Computed values

## HfSnO4 (space group Cmmm)
DFT (PBE) results
unit-cell parameter a: 6.847 Å
b-axis length: 6.897 Å
c: 3.223 Å
density: 7.882 g/cm³
average nearest-neighbor distance: 2.093 Å
shortest Hf nearest-neighbour distance: 2.086 Å

## SnGeSiN4 (space group I212121)
DFT (PBEsol) results
unit-cell parameter a: 6.800 Å
b-axis length: 6.940 Å
c: 6.989 Å
density: 5.547 g/cm³
average nearest-neighbor distance: 1.804 Å

## Zr2Ag (space group I4/mmm)
DFT-LDA results
unit-cell parameter a: 3.179 Å
c: 11.85 Å
density: 8.049 g/cm³
average nearest-neighbor distance: 2.955 Å
observed: a = 3.253 Å (C11b)

## Mo2SSe2Te (space group P3m1)
rev-vdW-DF2 results
unit-cell parameter a: 3.323 Å
c: 13.12 Å
density: 6.740 g/cm³
average nearest-neighbor distance: 2.535 Å

## CaNiSi2O6 (space group C2/c)
DFT (PBE) results
unit-cell parameter a: 9.884 Å
b-axis length: 8.991 Å
c: 5.296 Å
density: 3.690 g/cm³
average nearest-neighbor distance: 1.745 Å
β angle of the conventional unit cell: 106.3 degrees
observed: a = 9.734, b = 8.891, c = 5.228 Å (single crystal, single-crystal X-ray diffraction, on the paper's own axes)

## V2Mo4Co7 (space group R-3m)
DFT (PBE) results
unit-cell parameter a: 4.726 Å
c: 25.08 Å

## Zr2WSiO8 (space group R3m), +2.25% strain applied along the [0001] axis
r2SCAN meta-GGA results
unit-cell parameter a: 5.882 Å
c: 31.30 Å
density: 2.775 g/cm³
average nearest-neighbor distance: 1.781 Å
shortest Zr nearest-neighbour distance: 1.961 Å
distance from Zr to its farthest first-shell neighbor: 2.001 Å

## EuPd2Sn2 (space group P4/nmm)
DFT (PBEsol) results
unit-cell parameter a: 4.536 Å
c: 10.69 Å
density: 9.090 g/cm³
average nearest-neighbor distance: 2.787 Å
observed: a = 4.624, c = 10.458 Å (single crystal, single-crystal X-ray diffraction)